DFT results

When Gd2 O3 [P4̄m2] is calculated with DFT (PBEsol), the volume per atom is 16 Å³ per atom. Experiment gives Gd2 O3 (Ia-3) a volume of 15.70 Å³/atom (diffraction).
When ordered In₀.₄Ga₀.₂Al₀.₄Sb [Cm] (-3% equibiaxial strain in (001)) is calculated with PET-MAD-S 1.6 (machine-learned potential), the volume per atom is 30 Å³ per atom.
When Nb1 O6 Sb1 Sr2 [Pmm2] is calculated with DFT (PBEsol), the volume per atom is 17 Å³ per atom.
When Mo4FeCoB4 [P4/m] (-1% biaxial strain in the (110) plane) is calculated with DFT (PBE), the volume per atom is 10 Å³ per atom.
When Cu2 In5 [I4/mmm] (under an applied pressure of 8 GPa) is calculated with PET-OMat-S (machine-learned potential), the volume per atom is 19 Å³ per atom.
When Bi1 Na1 O6 Sr3 [R3̄c] (+1.2% uniaxial strain parallel to [11̄00]) is calculated with DFT (PBE), the volume per atom is 16 Å³ per atom.
We ran DFT (PBE) on Mo1 N1 Ru1 [I4̄m2] (under an applied pressure of 8 GPa) and found that its volume per atom is 12 Å³ per atom.
When ReO3-type WO₃ (-0.8% equibiaxial strain in (111)) is calculated with DFT (PBE), the volume per atom is 14 Å³ per atom. In experiments on unstrained WO3 (P21/c), the volume is 13.22 Å³/atom (diffraction).
When Pb3 S1 Te2 [I4/mmm] (+2.4% uniaxial strain parallel to [001]) is calculated with PET-MAD-S 1.6 (machine-learned potential), the volume per atom is 33 Å³ per atom.
We ran optB88-vdW on ordered Hf₀.₅Zr₀.₅C [R3̄m] and found that its volume per atom is 13 Å³ per atom.
When ordered In₀.₆₂₅Al₀.₃₇₅N [P3m1] is calculated with PET-OMat-S (machine-learned potential), the volume per atom is 14 Å³ per atom.
When C1 O4 Sn1 [P4/nbm] is calculated with MACE-MPA-0 (machine-learned potential), the volume per atom is 9 Å³ per atom.
When cubic VN is calculated with GFN1-xTB (tight binding), the volume per atom is 8 Å³ per atom. Experiment gives it a volume of 8.77 Å³/atom (diffraction).
When Al4 Ba1 Ge4 Zr1 [P2/m] (-0.5% equibiaxial strain in (001)) is calculated with PET-OMAD-S (machine-learned potential), the volume per atom is 21 Å³ per atom.
We ran DFT (PBEsol) on B3 Ga1 N2 P2 [Amm2] and found that its volume per atom is 10 Å³ per atom.
When Ni2CuSn [F-43m] is calculated with DFT (PBEsol), the volume per atom is 13 Å³ per atom. Experimentally, Ni2CuSn (Fm-3m) has a volume of 13.05 Å³/atom (diffraction).
We ran DFT (PBEsol) on perovskite BaZrS3 [Pnma] and found that its volume per atom is 24 Å³ per atom.
We ran optB88-vdW on Cu2 Ni1 Zn1 [P4/mmm] (under an applied pressure of 6 GPa) and found that its volume per atom is 11 Å³ per atom. Experiment gives Cu2 Ni1 Zn1 (P4/mmm) at ambient pressure a volume of 12.01 Å³/atom (diffraction).
We ran MEAM (force field) on Co1 Pd1 [Pmmn] (+1.5% equibiaxial strain in (010)) (remark: doubtful: it relaxed to a cell whose proportions differ from the given one's by over 8%) and found that its volume per atom is 13 Å³ per atom.
When Mo1 Se1 Te1 [Pm] is calculated with PBE+D3(BJ), the volume per atom is 22 Å³ per atom.
We ran DFT-LDA on Cu2 Sb1 [P4/nmm] (+1.5% equibiaxial strain in (001)) and found that its volume per atom is 16 Å³ per atom. Experimentally, unstrained Cu2 Sb1 (P4/nmm) has a volume of 16.28 Å³/atom (diffraction).
When NaAg4Br5 [C2/m] (+1.6% biaxial strain in the (001) plane) is calculated with MACE-MPA-0 (machine-learned potential), the volume per atom is 26 Å³ per atom.
We ran PET-OMat-S+D3(BJ) (machine-learned potential) on ordered Sn₀.₈Ge₀.₂SSe [P3m1] (-2% uniaxial strain parallel to [112̄0]) and found that its volume per atom is 23 Å³ per atom.
When ordered W₀.₂₅Mo₀.₇₅S₃ [Pm] is calculated with rVV10, the volume per atom is 25 Å³ per atom.
We ran DFT (PBEsol) on ordered Sn₀.₅Si₀.₅C [P3m1] and found that its volume per atom is 13 Å³ per atom.
We ran DFT (PBE) on Nb1 Sb2 [C2/m] and found that its volume per atom is 23 Å³ per atom. When it is measured, the volume is 22.25 Å³/atom (130 K, diffraction).
We ran DFT (PBE) on Ag1 Cu1 Ge1 Se3 [Cm] and found that its volume per atom is 24 Å³ per atom.
We ran DFT (PBE) on Ir1 Pd3 Si4 [Pm] (under an applied pressure of 8 GPa) and found that its volume per atom is 14 Å³ per atom.
We ran DFT (PBE) on Hf1 Re3 V1 Zr1 [P6₃mc] (-1.5% equibiaxial strain in (0001)) and found that its volume per atom is 17 Å³ per atom.
We ran MACE-MPA-0 (machine-learned potential) on NiAs-type PtBi [P63/mmc] and found that its volume per atom is 24 Å³ per atom. When it is measured, the volume is 22.13 Å³/atom (diffraction).
We ran PBE+D3(BJ) on CaCdCl4 [P2/m] and found that its volume per atom is 26 Å³ per atom.
When AuSbS2 [P4mm] is calculated with PBE+D3(BJ), the volume per atom is 21 Å³ per atom.